We ran HSE06+D3(BJ) on rhombohedral ZrS2 (space group R-3m, rhombohedral) (under 1.5 GPa) and found that its volume is 21.2 Å³ per atom.

We ran HISS on tetragonal Zn4PbSeTe4 (space group I4/mmm, tetragonal) and found that its density of states within about 0.2 eV of the Fermi energy is 0.273 states/eV per atom.

We ran GGA-PBEsol on tetragonal SnMnSr2O6 (space group I4/m, tetragonal) (using the Sr2TiSnO6 cell parameters) (remark: without LO-TO splitting) and found that its highest-frequency Γ mode without LO–TO splitting is 706 1/cm.

We ran HSE on α-AuTi and found that its volume is 16.7 Å³ per atom. Experimentally, AuTi (Pm-3m) has a volume of 17.23 Å³/atom (diffraction).